Simulation summary

Q: What does PET-OMAD-S+D3(BJ) (machine-learned potential) give for Sn2PtS2Se4 (space group Cm) (remark: without LO-TO splitting)?
A: The highest zone-center phonon is 293 cm-1.

Q: What does DFT (r2SCAN) give for a (001) film of NiGe (about 12 Å thick, with Al for the outermost Ge)?
A: The density of states within about 0.2 eV of the Fermi level is 0.313 states/eV per atom.

Q: What does DFT (PBE) give for the (100) surface of rutile MoO2 (space group P42/mnm) (9.3 Å film)?
A: The work function is 4.71 eV.
Measurements on MoO2 (monoclinic distorted rutile, P21/c) find a work function of 5.15 eV (VLEED).

Task: estimate the HSE06@PBE result for the zincblende Si₀.₅Ge₀.₅(110) surface (6.0 Å film, hydrogen-capped).
Answer: ionization potential 5.08 eV

Task: estimate the DFT (PBEsol) result for the (010) surface of Ti2AlSi3 (space group Amm2) (5.4 Å film).
Answer: work function 4.43 eV

Q: What does PET-OMat-S (machine-learned potential) give for W₂Cr₂PN₃ (space group P3m1)?
A: The formation energy is -0.33 eV/atom.

Q: What does DFT (r2SCAN) give for a neutral Ga vacancy (next to 2 As and 2 P) in Ga2PAs (space group C2) (36-atom cell)?
A: The calculated widest gap near the Fermi level is 1.117 eV and the calculated gap between filled and empty levels is 0.000 eV.
In the lab, undoped GaP0.5As0.5 (alloy, F-43m) shows a band gap of 2.05 eV.

Q: What does DFT (PBEsol) give for the (11-20) surface of BAlAsBi (space group R3m) (5.9 Å film)?
A: The electron affinity is 4.38 eV.

Q: What does DFT (PBEsol) give for ordered Ta₀.₅Nb₀.₅N (space group P6̄)?
A: The volume is 11.2 Å³/atom.

Q: What does DFT (r2SCAN) give for Ga5AsSb4 (space group Cm)?
A: The formation energy is -0.26 eV/atom.

Q: What does PW91 give for a (110)-oriented slab of zirconium sulfide ZrS (about 8 Å thick)?
A: The work function is 3.05 eV.

Task: estimate the DFT (LDA) result for ZrTiN (space group Pmn21) (remark: without LO-TO splitting).
Answer: highest zone-center phonon 605 cm-1

Task: estimate the DFT (PBE) result for the (010) surface of CaF2 (space group Pnma) (3.6 Å film).
Answer: mean distance to the nearest neighbour 2.250 Å, distance between the film's outermost nuclei 2.017 Å and shortest distance between two atoms 2.250 Å

Q: What does DFT (PBE) give for Pb₆S₅Se (space group P2/m)?
A: The volume is 27.6 Å³/atom.

Q: What does optB88-vdW give for the (11-20) surface of CdSnPAs (space group R3m) (6.4 Å film) (remark: doubtful)?
A: The density of states within about 0.2 eV of the Fermi level is 0.355 states/eV per atom.

Task: estimate the PET-OMat-S+D3(BJ) (machine-learned potential) result for InGaSeS (space group P3m1).
Answer: formation energy -0.56 eV/atom

Task: estimate the PET-MAD-S 1.6 (machine-learned potential) result for the indium selenide InSe (space group Pnnm) (remark: doubtful: it relaxed to a cell whose proportions differ from the given one's by over 8%).
Answer: volume 27.5 Å³/atom

Q: What does DFT (r2SCAN) give for LiInTaNbN₄ (space group F222)?
A: The density of states within about 0.4 eV of the Fermi level is 0.277 states/eV per atom.

Task: estimate the PET-OMat-S (machine-learned potential) result for the (112̄0) face of scandium gallium aluminum nitride ScGaAlN₃ (space group P3m1) (7.6 Å film).
Answer: surface energy 2.23 J/m2

Task: estimate the PBE+D3(BJ) result for the (11-20) surface of In3PAsSb (space group P3m1) (6.5 Å film).
Answer: ionization potential 4.83 eV

Q: What does rev-vdW-DF2 give for PtGeSb₂Te₅ (space group P3m1)?
A: The lattice constant a is 4.167 Å and the lattice constant c is 16.84 Å.

Task: estimate the DFT (LDA) result for the niobium molybdenum rhenium sulfide NbMoReS₆ (space group Cm).
Answer: electron effective mass 0.86 m_e

Q: What does DFT (PBEsol) give for the wurtzite GaSb(101̄0) surface (14.9 Å film)?
A: The surface energy is 0.47 J/m2.

Q: What does PBE+D3 give for orthorhombic BaCl2 (space group Pnma)?
A: The calculated widest gap near the Fermi level is 5.031 eV and the calculated gap between filled and empty levels is 5.031 eV.

Task: estimate the WC result for ordered Cd₀.₂₅Hg₀.₇₅Se (space group P4̄3m).
Answer: calculated band gap 0.00 eV

Q: What does hybrid DFT (HSE06) give for a 2D sheet of hafnium selenide HfSe₂ (under +1% of biaxial strain in its plane)?
A: The electron affinity is 4.77 eV.

Task: estimate the DFT (r2SCAN) result for the (112̄0) face of lithium tin nitride Li₂SnN₂ (space group P3̄m1) (8.1 Å film).
Answer: ionization potential 4.43 eV

Q: What does DFT (r2SCAN) give for Te_{Pt}⁰ in PtSeTe (space group P3m1) (27-atom cell)?
A: The density of states within about 0.4 eV of the Fermi level is 0.318 states/eV per atom.

Q: What does DFT (LDA) give for the (100) face of strontium hafnium tin oxide Sr₂HfSnO₆ (space group I4/m) (11.3 Å film)?
A: The electron affinity is 3.56 eV.

Task: estimate the r2SCAN+D3(BJ) result for intermetallic NaBi (space group P4/mmm).
Answer: density of states within about 0.4 eV of the Fermi level 0.346 states/eV per atom

Q: What does DFT (r2SCAN) give for a 2D sheet of aluminum nitride AlN?
A: The ionization potential is 5.56 eV.

Task: estimate the revPBE result for the (001) surface of Co (space group Fm-3m) (8.7 Å film).
Answer: density of states within about 0.2 eV of the Fermi level 1.095 states/eV per atom, spin polarisation near the Fermi level -74.44 % and largest spin moment on one atom 1.895 μB